{"formula": "PbTa2O6", "sg": "C2/m", "xc": "r²SCAN+rVV10", "electron effective mass [m_e]": 0.98}
{"formula": "GePb2Te3", "sg": "P-3m1", "case": "at p = 2 GPa", "xc": "PET-OMAD-S (machine-learned potential)", "remark": "without LO-TO splitting", "highest zone-center phonon [cm-1]": 148}
{"formula": "CaSnS2", "sg": "P4/mmm", "case": "same cell size and shape as CaSnSe2", "xc": "r2SCAN meta-GGA", "remark": "without LO-TO splitting", "highest zone-center phonon [cm-1]": 166}
{"formula": "Cs2TeS2", "sg": "Cmc21", "xc": "DFT (PBEsol)", "volume [Å³/atom]": 34.1}
{"formula": "Cd2ZnTe3", "sg": "P3m1", "xc": "DFT-LDA", "calculated smallest direct gap [eV]": 0.415}
{"formula": "Al5P2As3", "sg": "I-4m2", "xc": "GFN1-xTB (tight binding)", "volume [Å³/atom]": 21.5}
{"formula": "TaIr4Al5", "sg": "P4/mmm", "xc": "optB88-vdW", "remark": "doubtful: it includes the strain energy of another functional's geometry", "formation energy [eV/atom]": -0.81}
{"formula": "Be4SeO3", "sg": "P-43m", "xc": "DFT (PBEsol)", "electron effective mass [m_e]": 0.42}
{"formula": "Cd4S2SeTe", "sg": "Amm2", "xc": "Stillinger-Weber (force field)", "bulk modulus [GPa]": 54}
{"formula": "Pt2Al", "sg": "Fm-3m", "xc": "DFT (PBEsol)", "remark": "without LO-TO splitting", "highest zone-center phonon [cm-1]": 363}
{"formula": "CdSn3Se4", "sg": "P4/mmm", "case": "strained +3% in shear between [100] and [001]", "xc": "r2SCAN meta-GGA", "lowest optical phonon at the zone centre (negative if imaginary) [cm⁻¹]": -41.73}
{"formula": "LaLuCu2O2Se2", "sg": "P4mm", "case": "-2.4% uniaxial strain along [100]", "xc": "PET-MAD-S 1.6 (machine-learned potential)", "volume [Å³/atom]": 16.8}
{"formula": "gamma-CuI", "xc": "HSE06 hybrid DFT", "calculated band gap [eV]": 2.60, "measured": "band gap 2.95 eV"}
{"formula": "MgCdTe2", "sg": "I-42d", "xc": "DFT (PBEsol)", "volume [Å³/atom]": 33.8}
{"formula": "BaPt4In", "sg": "F-43m", "xc": "r2SCAN meta-GGA", "volume [Å³/atom]": 19.7}
{"formula": "MgRhGa", "sg": "P-62m", "xc": "PET-MAD-S 1.6 (machine-learned potential)", "bulk modulus [GPa]": 109}
{"formula": "SrLa2F8", "sg": "C2/m", "xc": "r2SCAN meta-GGA", "density [g/cm³]": 5.156, "mean distance to the nearest neighbour [Å]": 2.419, "lattice constant a [Å]": 7.250, "lattice constant b [Å]": 10.80, "lattice constant c [Å]": 4.390, "β of the conventional cell [°]": 104.1}
{"formula": "famatinite (Cu3SbS4)", "case": "+2% uniaxial deformation along [100]", "xc": "r2SCAN meta-GGA", "remark": "without LO-TO splitting", "highest zone-center phonon [cm-1]": 313, "measured": "Cu3SbS4 (I-42m): highest zone-centre phonon 340 cm⁻¹ (nanostructure, micro-Raman)"}
{"formula": "CuPN2", "sg": "I-42d", "xc": "HSE06 hybrid DFT", "calculated smallest direct gap [eV]": 3.793}
{"formula": "TiMo2Al2", "sg": "P4/mbm", "xc": "r2SCAN meta-GGA", "lattice constant a [Å]": 6.753, "lattice constant c [Å]": 3.391, "density [g/cm³]": 6.309, "mean distance to the nearest neighbour [Å]": 2.527}
{"formula": "CsLuO2", "sg": "P63/mmc", "case": "on the lattice of RbLuO2", "xc": "r²SCAN+D3(BJ)-ATM", "lowest optical phonon at the zone centre (negative if imaginary) [cm⁻¹]": 44.98, "mean electronic relative permittivity": 4.098, "long-wavelength refractive index (mean over directions)": 2.024, "birefringence (extraordinary less ordinary index)": -0.059}
{"formula": "LaLuO3", "sg": "P-6m2", "xc": "r2SCAN meta-GGA", "highest zone-centre vibration of the computed cell [cm⁻¹]": 632.7}
{"formula": "Sc2ZrIn", "sg": "P4/mmm", "xc": "PET-OMAD-S (machine-learned potential)", "remark": "doubtful: it relaxed to a cell whose proportions differ from the given one's by over 8%", "formation energy [eV/atom]": -0.26}
{"formula": "NaAlTe2", "sg": "P-4m2", "xc": "PBEsol+D3(BJ)", "volume [Å³/atom]": 32.3}